DFT results

| crystal | space group | case | functional | remark | result | experiment |
|---|---|---|---|---|---|---|
| Hf7NbN8 | C2/m | - | rSCAN | - | DOS within ~0.4 eV of E$_F$ 0.312 states/eV per atom | - |
| FeGe2 | Fmmm | - | DFT (PBEsol) | - | DOS within ~0.4 eV of E$_F$ 0.465 states/eV per atom; highest spin moment of any atom 1.283 μB | FeGe2 (I4/mcm): ordered moment = 1 μB (for Fe, 4.2 K, approximate) |
| BiAsPI | P3m1 | on the lattice of BiSbPI | DFT-LDA | - | DOS within ~0.4 eV of E$_F$ 0.432 states/eV per atom | - |
| MoTa$_5$N$_6$ | P$\bar{6}$m2 | +2.4% isotropic strain within the (0001) plane | DFT (PBEsol) | - | DOS within ~0.4 eV of E$_F$ 0.163 states/eV per atom; total energy per atom referenced to zero strain 28.77 meV/atom; avg. in-plane stress (+ = tension) 17.61 GPa | - |
| Al$_2$B$_4$N$_3$P$_3$ | Cm | -3% isotropic strain within the (001) plane | PBE+D3(BJ) | - | DOS within ~0.4 eV of E$_F$ 0.091 states/eV per atom; total energy per atom referenced to zero strain 18.25 meV/atom; avg. in-plane stress (+ = tension) -7.689 GPa | - |
| WVO$_5$ | Pmn2$_1$ | under 6 GPa pressure | TPSS | - | DOS within ~0.4 eV of E$_F$ 0.214 states/eV per atom; spin polarization P close to the Fermi level 66.97 %; highest spin moment of any atom 0.691 μB | - |
| WHfS$_4$ | Pc | - | DFT (PBE) | - | DOS within ~0.4 eV of E$_F$ 0.424 states/eV per atom | - |
| GaSiGe$_2$ | P$\bar{1}$ | - | DFT (PBE) | doubtful | DOS within ~0.4 eV of E$_F$ 0.336 states/eV per atom | - |
| ZrHfSi$_3$Ge | Cm | - | revTPSS | - | DOS within ~0.4 eV of E$_F$ 0.304 states/eV per atom | - |
| Al$_2$MoTi | P3m1 | - | DFT (PBEsol) | - | DOS within ~0.4 eV of E$_F$ 0.920 states/eV per atom | - |
| Ti4Ta3VC8 | C2/m | - | WC | doubtful: the average over energy may be far from the value at the Fermi level itself, and can even change the other way | DOS within ~0.4 eV of E$_F$ 0.347 states/eV per atom | - |
| Ti$_2$SSe$_3$ | P3m1 | using the Mo$_2$SSe$_3$ cell parameters | PBE+D3(BJ) | - | DOS within ~0.4 eV of E$_F$ 0.515 states/eV per atom | - |
| NbTi$_2$N$_3$ | C2/m | applied [010]–[100] shear of +2.4% | DFT-LDA | - | DOS within ~0.4 eV of E$_F$ 0.420 states/eV per atom; total energy per atom referenced to zero strain 3.260 meV/atom; shear stress 4.652 GPa | - |
| SbB$_7$N$_8$ | Cm | using the AlB$_7$N$_8$ cell parameters | PBE+D3(BJ) | - | DOS within ~0.4 eV of E$_F$ 0.058 states/eV per atom | - |
| Hf5ZrN6 | C2/m | -3% biaxial strain in the (001) plane | DFT (PBEsol) | - | DOS within ~0.4 eV of E$_F$ 0.283 states/eV per atom; total energy per atom referenced to zero strain 33.56 meV/atom; avg. in-plane stress (+ = tension) -15.81 GPa | - |
| tetragonal pentatantalum trisilicide | - | +1% isotropic strain within the (110) plane | DFT (PBE) | - | DOS within ~0.4 eV of E$_F$ 0.371 states/eV per atom | - |
| indium | R$\bar{3}$m | - | DFT (PBEsol) | - | DOS within ~0.4 eV of E$_F$ 0.427 states/eV per atom; total energy with respect to the Pm$\bar{3}$m structure -84.35 meV/atom | - |
| SnVTi$_2$Se$_8$ | P$\bar{3}$m1 | biaxially strained by -3.6% in the (0001) plane, cell otherwise fixed | PBE+D3(BJ) | - | DOS within ~0.4 eV of E$_F$ 0.412 states/eV per atom; spin polarization P close to the Fermi level 17.46 %; highest spin moment of any atom 0.962 μB; total energy per atom referenced to zero strain 26.42 meV/atom; avg. in-plane stress (+ = tension) -5.679 GPa | - |
| Mo$_5$ZrN$_6$ | C2/m | - | r²SCAN+rVV10 | - | DOS within ~0.4 eV of E$_F$ 0.406 states/eV per atom | - |
| PbSiCSn | P3m1 | - | WC | - | DOS within ~0.4 eV of E$_F$ 0.332 states/eV per atom | - |
| VNbTi$_2$O$_8$ | C2/m | under 1.5 GPa pressure | DFT (PBE) | - | DOS within ~0.4 eV of E$_F$ 0.360 states/eV per atom; spin polarization P close to the Fermi level 74.81 %; highest spin moment of any atom 1.544 μB | - |
| TiZr$_2$N$_3$ | P2$_1$/m | +2% isotropic strain within the (010) plane | r2SCAN meta-GGA | - | DOS within ~0.4 eV of E$_F$ 0.364 states/eV per atom | - |
| MoPt2Si3 | Pmc21 | +2% biaxial strain in the (001) plane | DFT (PBEsol) | - | DOS within ~0.4 eV of E$_F$ 0.215 states/eV per atom; total energy per atom referenced to zero strain 14.91 meV/atom; avg. in-plane stress (+ = tension) 7.917 GPa | - |
| VTi$_3$O$_8$ | C2/m | uniaxially strained by -1.5% along [010] | r2SCAN meta-GGA | doubtful | DOS within ~0.4 eV of E$_F$ 0.173 states/eV per atom; spin polarization P close to the Fermi level 93.44 % | - |
| RuTa$_3$C$_2$ | P6$_3$/mmc | - | revTPSS | - | DOS within ~0.4 eV of E$_F$ 0.512 states/eV per atom | - |
| MoWRe$_2$Te$_8$ | Pm | under 3 GPa pressure | r²SCAN+rVV10 | - | DOS within ~0.4 eV of E$_F$ 0.363 states/eV per atom | - |
| Ti$_2$LiO$_4$ spinel | - | -0.75% isotropic strain within the (001) plane | GFN1-xTB (tight binding) | - | DOS within ~0.4 eV of E$_F$ 0.497 states/eV per atom; total energy per atom referenced to zero strain 0.460 meV/atom; avg. in-plane stress (+ = tension) -1.343 GPa | - |
| PtTiSi$_2$ | Pm | +3% uniaxial deformation along [100], cell otherwise fixed | DFT (PBE) | - | DOS within ~0.4 eV of E$_F$ 0.621 states/eV per atom | - |
| Pt$_6$Pd$_2$GeSi$_7$ | Pm | - | DFT-LDA | - | DOS within ~0.4 eV of E$_F$ 0.262 states/eV per atom | - |
| RuMo$_7$N$_8$ | P$\bar{3}$m1 | - | revPBE | - | DOS within ~0.4 eV of E$_F$ 0.487 states/eV per atom | - |
| WMoTe4 | Pm | +2% biaxial strain in the (001) plane | DFT-LDA | - | DOS within ~0.4 eV of E$_F$ 0.360 states/eV per atom | - |
| bixbyite-type vanadium sesquioxide | - | - | r2SCAN meta-GGA | - | DOS within ~0.4 eV of E$_F$ 0.511 states/eV per atom; spin polarization P close to the Fermi level 99.99 %; highest spin moment of any atom 1.619 μB | ordered moment = 0.71 μB (cubic bixbyite, for V, 4 K, neutron powder diffraction) |